Computed values

Formula, Symmetry, System, Method, Remark, Result, measured
LiFePO4, Pnma, -, r²SCAN, -, cohesive energy 5.22 eV per atom, -
RhPb, P6/mmm, -, HSEsol, -, lattice parameter a 5.626 Å; lattice constant c 4.395 Å, "a = 5.678, c = 4.428 Å (diffraction)"
Rb3Sb2Br9, #164, -, PBE+D3, -, atomic volume 36.2 Å³ per atom, volume 37.89 Å³/atom (diffraction)
layered perovskite Sr2RuO4, I4/mmm, -, PBE, -, formation energy -2.09 eV per atom, -
Fe2As, #129, -, vdW-DF3-opt2, in its own antiferromagnetic order, net magnetization 0.00 μ_B/atom, -
Ba3Ho2P4S16, #60, at the r2SCAN geometry, LC-ωPBE, 4f levels left out, theoretical E_gap 8.52 eV, -
Li2Mo2O5(SeO3)2, Pmn21, -, HSE06+D3, -, lattice parameter a 8.201 Å; cell length b 16.469 Å; lattice constant c 19.017 Å, -
NaInSe2, #166, -, vdW-DF-cx, -, formation energy -0.82 eV per atom, -
WOF4, #2, -, r2SCANh, -, theoretical E_gap 6.00 eV, -
Na2Mg(CO3)2, #148, -, "r2SCAN+D3, Reuss's bound, as under hydrostatic pressure", -, bulk modulus B0 78 GPa, "bulk modulus 68.6 GPa (single crystal, synchrotron single-crystal XRD in a diamond-anvil cell)"
diamond-cubic Ge, #227, -, r2SCAN+rVV10, -, lattice parameter a 5.653 Å, a = 5.66 Å (diamond)
CuFeSe2, #111, -, HSE06+D3, D3 may have made this false; in its own antiferromagnetic order, net magnetization 0.00 μ_B/atom, -
fct FePt, -, -, PBE+D3, -, spin magnetic moment of Fe 2.94 μB; spin magnetic moment of Pt 0.00 μB, "ordered moment 2.8 μB (for Fe, by neutron diffraction, on a bulk sample)"
pyrite-type OsS2, -, -, SCAN, -, theoretical E_gap 0.19 eV, "optical gap 2.0 eV (300 K, direct)"
wurtzite AlN, -, -, revTPSS, -, elastic modulus C33 358 GPa; elastic modulus C44 111 GPa; elastic modulus C66 122 GPa, "C33 395 GPa (hexagonal, single crystal, 298 K), C44 118 GPa, C66 135 GPa (wurtzite, 300 K, obtained as (C11-C12)/2)"
Y3Fe5O12, #230, -, PBE, -, formation energy -2.17 eV per atom, "formation enthalpy -4980 kJ/mol (cubic garnet, powder, 298 K, oxide melt drop solution calorimetry)"
413 MAX phase AlTi4N3, -, -, r2SCAN+rVV10, -, atomic volume 11.2 Å³ per atom, volume 11.33 Å³/atom (diffraction)
sulvanite Cu3NbS4, #215, -, PBEsol, -, lattice parameter a 5.422 Å, a = 5.501 Å (powder XRD)
BaV2O6·H2O, #19, -, r2SCANh, -, atomic volume 13.5 Å³ per atom, -
tetragonal Cr5Si3, -, -, r²SCAN, -, lattice parameter a 9.172 Å; lattice constant c 4.637 Å, a = 9.19 Å (tI32)
K2PdSe10, #55, -, r2SCAN+rVV10, -, cohesive energy 3.01 eV per atom, -
α-quartz-type GaAsO4, P3121, -, rVV10, -, atomic volume 13.9 Å³ per atom, "volume 13.61 Å³/atom (173 K, diffraction)"
CdMoTeO6, P-421m, on the r2SCAN+rVV10 structure, LAK, -, theoretical E_gap 3.49 eV, band gap 3.59 eV (tetragonal)
rock-salt RbCl, -, -, PBEsol, -, atomic volume 35.0 Å³ per atom, volume 35.60 Å³/atom (diffraction)